DFT results

HSE06 hybrid DFT gives Ba2LaCu2TaO8 [P4/mmm] a calculated least direct gap of 3.07 eV and a calculated band gap with spin-orbit coupling of 2.63 eV. r2SCAN meta-GGA gives NaPuO(PO$_4$) [#15] a calculated least direct gap of 0.92 eV and a calculated band gap with spin-orbit coupling of 0.82 eV. HSE06 hybrid DFT gives Gd$_3$CuGeS$_7$ [#173] a calculated least direct gap of 2.88 eV. HSE06 hybrid DFT predicts that MnGaIrO$_6$ [#15] has a calculated least direct gap of 1.13 eV. r2SCAN+U+rVV10 predicts that Cu$_2$AlBr$_6$ [#12] has a calculated least direct gap of 0.51 eV. HSE06 hybrid DFT gives K$_2$CaZr(C$_2$O$_4$)$_4$·8H$_2$O [#82] a calculated least direct gap of 4.93 eV and a calculated band gap with spin-orbit coupling of 4.91 eV. HSE06 hybrid DFT predicts that Sc$_2$S$_3$ [#166] has a calculated least direct gap of 3.26 eV and a calculated band gap with spin-orbit coupling of 2.61 eV. When Sc2S3 (Fddd) is measured, the band gap is 2.8 eV and the band gap is 2.78 eV. r2SCAN+U predicts that CeEuAl3O7 [Cmm2] has a calculated least direct gap of 0.23 eV. r2SCAN meta-GGA gives Bi$_2$ZnO$_4$ [#12] a calculated least direct gap of 2.50 eV and a calculated band gap with spin-orbit coupling of 2.14 eV. HSE06 hybrid DFT predicts that NaCuScCl$_5$ [#15] has a calculated least direct gap of 3.16 eV and a calculated band gap with spin-orbit coupling of 3.14 eV. GW (G0W0@r2SCAN) predicts that IrP3O9 [P-1] has a calculated least direct gap of 5.44 eV, a quasiparticle weight at valence top of 0.79, a quasiparticle weight at conduction bottom of 0.81, a calculated band gap with spin-orbit coupling of 5.25 eV and a calculated least direct gap with spin-orbit coupling of 5.31 eV. HSE06 hybrid DFT predicts that FrHgPo [#71] has a calculated least direct gap of 0.37 eV and a calculated band gap with spin-orbit coupling of 0.00 eV. r2SCAN+rVV10 predicts that C$_6$H$_7$Br$_2$N [#14] has a calculated least direct gap of 2.85 eV. HSE06 hybrid DFT gives C$_{13}$H$_8$Cl$_2$N$_6$O$_2$ [#2] a calculated least direct gap of 2.69 eV and a calculated band gap with spin-orbit coupling of 2.66 eV. HSE06 hybrid DFT gives sulvanite-type Cu$_3$TaTe$_4$ a calculated least direct gap of 2.25 eV, a calculated band gap with spin-orbit coupling of 1.60 eV and a calculated least direct gap with spin-orbit coupling of 2.24 eV. HSE06 hybrid DFT gives C$_4$H$_{13}$NO$_6$P$_2$Zn [#2] a calculated least direct gap of 7.08 eV and a calculated band gap with spin-orbit coupling of 6.91 eV. r2SCAN+rVV10 predicts that ZnPo [F-43m] has a calculated least direct gap of 0.17 eV and a calculated band gap with spin-orbit coupling of 0.00 eV. HSE06 hybrid DFT predicts that RbNaBr$_2$ [#166] has a calculated least direct gap of 5.36 eV, a calculated band gap with spin-orbit coupling of 5.19 eV and a calculated least direct gap with spin-orbit coupling of 5.19 eV. HSE06 hybrid DFT gives SrAgSbS3 [P21/m] a calculated least direct gap of 1.54 eV, a calculated band gap with spin-orbit coupling of 1.41 eV and a calculated least direct gap with spin-orbit coupling of 1.46 eV. HSE06 hybrid DFT predicts that Er$_2$Si$_2$O$_7$ [#12] (remark: 4f levels left out) has a calculated least direct gap of 6.59 eV. HSE06 hybrid DFT gives Ca$_6$S$_5$ [#12] a calculated least direct gap of 0.99 eV and a calculated band gap with spin-orbit coupling of 0.90 eV. HSE06 hybrid DFT predicts that Bi$_2$Ge$_2$Se$_5$ [#164] has a calculated least direct gap of 0.79 eV, a calculated band gap with spin-orbit coupling of 0.38 eV and a calculated least direct gap with spin-orbit coupling of 0.38 eV. HSE06 hybrid DFT predicts that monoclinic cesium hydrogen sulfate has a calculated least direct gap of 7.44 eV and a calculated band gap with spin-orbit coupling of 7.44 eV. HSE06 hybrid DFT gives RbNdTa2O7 [P4/mmm] (remark: 4f levels left out) a calculated least direct gap of 3.96 eV, a calculated band gap with spin-orbit coupling of 3.64 eV and a calculated least direct gap with spin-orbit coupling of 3.87 eV. Experiment gives RbNdTa2O7 (phase not stated) a band gap of 4.54 eV (powder). HSE06 hybrid DFT gives SrCa$_2$F$_7$ [#8] a calculated least direct gap of 2.87 eV. GW (G0W0@r2SCAN) gives YBO$_2$Se [#36] a calculated least direct gap of 4.89 eV, a quasiparticle weight at valence top of 0.79, a quasiparticle weight at conduction bottom of 0.81, a calculated band gap with spin-orbit coupling of 4.25 eV and a calculated least direct gap with spin-orbit coupling of 4.84 eV. When it is measured, the band gap is 3.45 eV (optical). HSE06 hybrid DFT predicts that C$_{16}$H$_{18}$N$_4$Na$_2$O$_{12}$V$_2$ [#2] has a calculated least direct gap of 2.42 eV and a calculated band gap with spin-orbit coupling of 2.42 eV. HSE06 hybrid DFT gives Si clathrate IV a calculated least direct gap of 1.76 eV and a calculated band gap with spin-orbit coupling of 1.68 eV. As measured, Si (Fd-3m) has a smallest direct gap of 3.37 eV (298 K). As measured, Si (α) has a band gap of 1.1 eV. HSE06 hybrid DFT predicts that Rb$_2$K$_2$HgAs$_2$ [#166] has a calculated least direct gap of 1.48 eV, a calculated band gap with spin-orbit coupling of 1.33 eV and a calculated least direct gap with spin-orbit coupling of 1.41 eV. r2SCAN+U+rVV10 gives Fe$_5$(TeO$_3$)$_6$Cl$_2$ [#1] a calculated least direct gap of 0.86 eV and a calculated band gap with spin-orbit coupling of 0.78 eV. HSE06 hybrid DFT gives Ac$_4$O$_4$Se$_3$ [#38] a calculated least direct gap of 2.33 eV, a calculated band gap with spin-orbit coupling of 2.26 eV and a calculated least direct gap with spin-orbit coupling of 2.30 eV. HSE06 hybrid DFT gives K$_2$UPu$_2$S$_6$ [#12] a calculated least direct gap of 2.38 eV.